DFT results

PET-OMAD-S (machine-learned potential) predicts that B2 ScZn [Pm$\bar{3}$m, no. 221] has a bulk elastic modulus of 75 GPa. GGA-PBEsol gives MgGeO2 [R-3m] a bulk elastic modulus of 137 GPa. GGA-PBEsol gives NaZnGe [P4/nmm, no. 129] a bulk elastic modulus of 38 GPa. GGA-PBEsol predicts that ZnCSe$_3$ [R$\bar{3}$c, no. 167] has a bulk elastic modulus of 54 GPa. PET-OMat-S (machine-learned potential) gives Al$_2$AsSb [P$\bar{4}$m2, no. 115] a bulk elastic modulus of 57 GPa. GGA-PBEsol predicts that GaBAs$_2$ [P$\bar{4}$m2, no. 115] has a bulk elastic modulus of 96 GPa. GGA-PBEsol gives tetragonal TlInTe2 [I4/mcm] a bulk elastic modulus of 27 GPa. Experimentally, it has a bulk modulus of 19.4 GPa (tetragonal TlSe-type (B37), powder, high-pressure synchrotron XRD). GGA-PBEsol gives rock-salt titanium carbide [Fm$\bar{3}$m, no. 225] a bulk elastic modulus of 267 GPa. Measurements on it find a bulk modulus of 242.2 GPa (NaCl structure, from elastic constants).